Calculated properties

crystal & symmetry & system & measured & theory & result \\
\hline
Sr$_{2}$EuAu$_{8}$Sn$_{3}$ & No. 58 & - & - & PBE+U & cell volume per atom 23.9 Å^3/atom \\
PdTaNbSe$_{6}$ & - & sheet & - & DFT (LDA) & work function Φ 5.41 eV \\
wurtzite beryllia & No. 186 & -1% biaxial strain in the (0001) plane & unstrained BeO (P63mc): volume = 6.90 Å³/atom (diffraction) & DFT-PBE & cell volume per atom 6.9 Å^3/atom \\
Fe$_{5}$Co$_{4}$Ni & No. 65 & +0.8% biaxial strain in the (001) plane & - & PET-OMat-S (machine-learned potential) & cell volume per atom 11.5 Å^3/atom \\
zinc germanium nitride & No. 160 & - & ZnGeN2 (Pna21): volume = 11.40 Å³/atom (diffraction) & DFT (LDA) & cell volume per atom 11.2 Å^3/atom \\
aluminum nitride & No. 216 & +2% uniaxial strain along [001] & - & MEAM (force field) & strain energy 1.473 meV/atom; σ$_{uniaxial}$ (tensile > 0) 2.361 GPa \\
Pb2SnSe3 & P-3m1 & - & - & DFT-r2SCAN & cell volume per atom 28.8 Å^3/atom \\
ordered Sn$_{0.5}$Si$_{0.25}$Ge$_{0.25}$O$_{2}$ & No. 44 & - & - & DFT-PBEsol & unit cell dimension a 6.440 Å; lattice constant b 6.469 Å; lattice parameter c 6.008 Å; density 6.184 g/cm³; average nearest-neighbour interatomic distance 1.862 Å \\
ordered Sn$_{0.125}$Ge$_{0.75}$Si$_{0.125}$ & No. 156 & +1.5% uniaxial strain along [0001] & - & DFT-PBEsol & strain energy 2.198 meV/atom; σ$_{uniaxial}$ (tensile > 0) 1.942 GPa \\
ordered SrZr$_{0.5}$Ti$_{0.5}$O$_{3}$ & No. 38 & at 6 GPa & - & DFT-PBEsol & unit cell dimension a 7.869 Å; lattice constant b 5.659 Å; lattice parameter c 5.694 Å; density 5.374 g/cm³; average nearest-neighbour interatomic distance 2.055 Å; shortest Sr–X distance (X in the first shell) 2.617 Å \\
ordered BaZr$_{0.5}$Ti$_{0.5}$O$_{3}$ & No. 38 & - & - & DFT-HSE06 & calculated minimum direct energy gap 4.665 eV \\
TaTi$_{3}$Se$_{8}$ & No. 164 & +2.4% biaxial strain in the (0001) plane & - & PBE+D3(BJ) & out-of-plane strain ε$_{⊥}$ for the (0001) orientation -1.150 % \\